In the lab, Cd12Ge17B8O58 (P-4) shows a = 14.928, c = 4.697 Å (293 K, diffraction). PBE0 predicts that tetragonal Cd12Ge17B8O58 [#81] has a lattice constant a of 14.977 Å and a lattice constant c of 4.713 Å. Experimentally, EuO (Fm-3m) has a volume of 17.01 Å³/atom (diffraction). HSE06+D3 gives EuO [Fm-3m] a volume of 16.1 Å³/atom. HSEsol predicts that Cs2SnI6 [Fm-3m] has a computed least direct gap of 0.89 eV. r²SCAN0 predicts that orthorhombic Ag4V2O7 (silver pyrovanadate) [#61] has a computed band gap of 3.86 eV. In the lab, LiTaO3 (R3c) shows a band gap of 4.8 eV. G₀W₀@r²SCAN, plus r²SCAN's shift by spin-orbit coupling gives ferroelectric LiTaO3 [R3c] (on the r2SCAN structure) a computed band gap of 5.77 eV. G₀W₀@r²SCAN gives monoclinic CsSbSe2 [#14] (after r2SCAN+rVV10 structural relaxation) a computed least direct gap of 2.60 eV. Measurements on CrS (C2/c) find an ordered moment of 3.4 μB (monoclinic, for Cr, neutron diffraction). BEEF-vdW predicts that monoclinic chromium(II) sulfide has a spin moment of Cr of 3.25 μB. rVV10 gives α-K2Hg3Sn2S8 a computed least direct gap of 1.51 eV. PBE0 predicts that Ba6Al4(B6O13)(B6O14)(BO3)2 [P-1] (on the r2SCAN structure) has a computed band gap of 7.04 eV. When OsP2 (Pnnm) is measured, the band gap is 1.2 eV (powder, 300 K, optical reflectance). HSE06 predicts that marcasite-type osmium diphosphide has a computed band gap of 1.44 eV. BLYP predicts that rutile tin dioxide [#136] (remark: the highest polar mode's) has a TO phonon at Γ of 523 cm⁻¹. Measurements on Mn2P2O7 (C2/m) find a = 6.62, b = 8.578, c = 4.538 Å (powder, 296 K, X-ray diffraction, on the paper's own axes). HSE06+D3 gives thortveitite-type manganese pyrophosphate [#12] (remark: D3 may have made this false) a lattice constant a of 6.591 Å, a lattice constant b of 8.516 Å, a lattice constant c of 4.529 Å and a cell angle β of 102.57 degrees. HSEsol gives hexagonal Sc2Al [#194] a net magnetic moment of 0.20 μB/atom. r²SCANh predicts that yellow-phase cesium tin iodide has a computed band gap of 2.83 eV. HSE06+D3 gives monoclinic Ba(IO3)2·H2O [#15] a computed least direct gap of 5.29 eV. As measured, Rb2CuCl4 (Cmce) has a volume of 28.70 Å³/atom (diffraction). AM05 predicts that orthorhombic Rb2CuCl4 (rubidium tetrachlorocuprate) [#64] has a volume of 29.1 Å³/atom. r²SCAN0 gives tetragonal Mn3O4 (manganese(II,III) oxide) [#141] an elastic constant C33 of 184 GPa, an elastic constant C44 of 61.1 GPa and an elastic constant C66 of 27.3 GPa. PBE gives monoclinic P2Se5 (phosphorus pentaselenide) [#14] a computed band gap of 1.34 eV. Experiment gives FeNi3 (Pm-3m) a saturation moment per atom of 1.2 μB (Cu3Au type, ordered, approximate). B3LYP predicts that L12 FeNi3 has a net magnetic moment of 1.50 μB/atom. In experiments on SrSe (Fm-3m), the zone-centre LO phonon is 201 cm⁻¹. PBE+D3 predicts that rock-salt strontium selenide [#225] has a highest phonon at Γ with LO-TO splitting of 201 cm⁻¹ and a LO phonon at Γ of 201 cm⁻¹. Experimentally, Pt (Fm-3m) has a longitudinal speed of sound of 3.96 km/s (298 K), a transverse speed of sound of 1700 m/s (298 K, approximate typical value) and a Debye temperature of 225 K (fcc, 298 K). r²SCAN+rVV10 gives Pt [Fm-3m] a longitudinal speed of sound of 4.10 km/s, a transverse speed of sound of 1.61 km/s and a Debye temperature of 219 K. r²SCAN0 gives monoclinic Tl2Hg3Te4 [#15] a formation energy of -0.34 eV/atom. When Ag (Fm-3m) is measured, a = 4.09 Å (fcc, in calcined multiphase oxide composite powder, XRD Rietveld refinement). RPBE predicts that Ag (silver) has a lattice constant a of 4.211 Å. Experiment gives TiCo (Pm-3m) a shear modulus of 54 GPa, a Young's modulus of 143 GPa, a C11 of 203 GPa (rectangular parallelepiped resonance) and a C12 of 129 GPa (rectangular parallelepiped resonance). PBE gives CsCl-type TiCo an isotropic shear modulus of 68.3 GPa, an isotropic Young's modulus of 180 GPa, an isotropic Poisson's ratio of 0.321, an elastic constant C11 of 259 GPa, an elastic constant C12 of 122 GPa and an elastic constant C13 of 122 GPa.